{"formula": "Ti2NbVO8", "sg": "Pmmm", "case": "(100) plane strained biaxially by -1%", "xc": "SevenNet-0 (machine-learned potential)", "atomic volume [Å³/atom]": 11.0}
{"formula": "ordered Ga0.75Al0.25P0.5As0.5", "sg": "Pm", "case": "(001) plane strained biaxially by +0.8%", "xc": "HSE06@PBE", "calculated VBM–CBM gap [eV]": 1.82}
{"formula": "Cr3Si-type Nb3Al", "xc": "DFT (PBE)", "near-Fermi-level density of states (DOS, window half-width ≈ 0.2 eV) [states/eV per atom]": 1.478}
{"formula": "InBSb2", "sg": "P-4m2", "case": "+1.5% axial strain in the [001] direction", "xc": "DFT (PBEsol)", "atomic volume [Å³/atom]": 25.5}
{"formula": "Pb4As", "sg": "I4/mmm", "xc": "LAK", "near-Fermi-level density of states (DOS, window half-width ≈ 0.2 eV) [states/eV per atom]": 0.426}
{"formula": "La2ScAlO6", "sg": "C2/m", "case": "+1.5% biaxial strain in the (100) plane", "xc": "DFT-LDA", "reciprocal of the direction-averaged inverse hole effective mass [m_0]": 1.462, "E_strain [meV atom⁻¹]": 5.964, "average in-plane stress (tensile positive) [GPa]": 5.530}
{"formula": "ordered W0.5Mo0.5S2", "case": "2D sheet", "xc": "DFT (PBE)", "avg. NN distance rNN [Å]": 2.414, "distance between the outermost atomic planes [Å]": 3.135, "unit-cell edge length a [Å]": 3.185, "b-axis lattice constant [Å]": 5.518, "mean distance d_avg of the 3 nearest atoms from the S site [Å]": 2.416}
{"formula": "ordered Sn1.5Ge0.5SiN4", "sg": "Pm", "case": "+1% axial strain in the [001] direction", "xc": "DFT (PBE)", "atomic volume [Å³/atom]": 13.9}
{"formula": "BaAg2SnTe4", "sg": "Cmm2", "case": "at a pressure of 4 GPa", "xc": "DFT (PBE)", "unit-cell edge length a [Å]": 9.277, "b-axis lattice constant [Å]": 10.84, "lattice parameter c [Å]": 4.859, "density ρ [g/cm^3]": 6.673, "avg. NN distance rNN [Å]": 2.845, "mean distance d_avg of the 4 nearest atoms from the Sn site [Å]": 2.755}
{"formula": "ordered Sn0.875Ge0.125", "sg": "P-43m", "xc": "GFN1-xTB (tight binding)", "atomic volume [Å³/atom]": 32.7}
{"formula": "BiSbSe3", "sg": "R3m", "case": "R3m ordering, 50% unlike pairs", "xc": "PBE+D3(BJ)", "E_rel (reference: R3m ordering, 33% unlike pairs) [meV atom⁻¹]": -3.000}
{"formula": "Ti2Ag", "sg": "I4/mmm", "case": "at a pressure of 1.5 GPa", "xc": "EAM (force field)", "atomic volume [Å³/atom]": 17.6}
{"formula": "WS2", "sg": "P6_3/mmc", "case": "+2.4% axial strain in the [11-20] direction", "xc": "GFN1-xTB (tight binding)", "CBM effective mass [m_0]": 0.57}
{"formula": "TiGeSi", "sg": "P2", "case": "at a pressure of 12 GPa", "xc": "r2SCAN+rVV10", "near-Fermi-level density of states (DOS, window half-width ≈ 0.4 eV) [states/eV per atom]": 0.319}
{"formula": "SnHfSSe3", "sg": "Pm", "xc": "r2SCAN+D3(BJ)", "atomic volume [Å³/atom]": 25.3}
{"formula": "Ge2WCrTe6", "case": "2D sheet, biaxial in-plane strain ε = +1.2%", "xc": "DFT (PBEsol)", "remark": "doubtful", "near-Fermi-level density of states (DOS, window half-width ≈ 0.2 eV) [states/eV per atom]": 0.467, "DOS spin polarization near EF [%]": 45.83, "E_strain [meV atom⁻¹]": -13.69}
{"formula": "Mn2Te3", "sg": "R-3c", "case": "+1.6% biaxial strain in the (0001) plane, other dimensions held", "xc": "DFT-LDA", "near-Fermi-level density of states (DOS, window half-width ≈ 0.2 eV) [states/eV per atom]": 0.820, "maximum local spin moment [μ_B]": 2.637}
{"formula": "cubic RbCdF3", "sg": "Pm-3m", "xc": "r2SCAN meta-GGA", "atomic volume [Å³/atom]": 17.2}
{"formula": "Li2CS3", "sg": "P6_3/mcm", "xc": "r2SCAN meta-GGA", "remark": "doubtful: so small a gap may close between the k-points", "calculated VBM–CBM gap [eV]": 0.05}
{"formula": "WReSe4", "sg": "P2_1/m", "case": "at a pressure of 4 GPa", "xc": "PBE+D3(BJ)", "longest W bond length in the first coordination shell [Å]": 2.778, "volumetric strain [%]": -6.196}
{"formula": "BaAg2ZrTe4", "sg": "Cmm2", "case": "+0.5% axial strain in the [010] direction", "xc": "DFT (PBE)", "CBM effective mass [m_0]": 0.52}
{"formula": "MoSSe", "sg": "P-6m2", "case": "at 3 GPa", "xc": "PBE+D3(BJ)", "unit-cell edge length a [Å]": 3.180, "lattice parameter c [Å]": 12.02, "density ρ [g/cm^3]": 6.528, "avg. NN distance rNN [Å]": 2.453, "shortest S–neighbor distance in the first coordination shell [Å]": 2.402, "longest S bond length in the first coordination shell [Å]": 2.402}
{"formula": "ordered In0.5Ga0.5Se", "case": "2D sheet, uniaxial ε = -1% along the shortest lattice translation", "xc": "PET-OMat-S+D3(BJ) (machine-learned potential)", "E_strain [meV atom⁻¹]": 0.589, "uniaxial membrane stress (negative in compression) [N/m]": -0.578}
{"formula": "defect chalcopyrite CdGa2Se4", "sg": "I-4", "xc": "r2SCAN meta-GGA", "CBM effective mass [m_0]": 0.16, "lab value": "electron mass = 0.14 m_e (single crystal, 13 K, analysis of measured exciton spectra)"}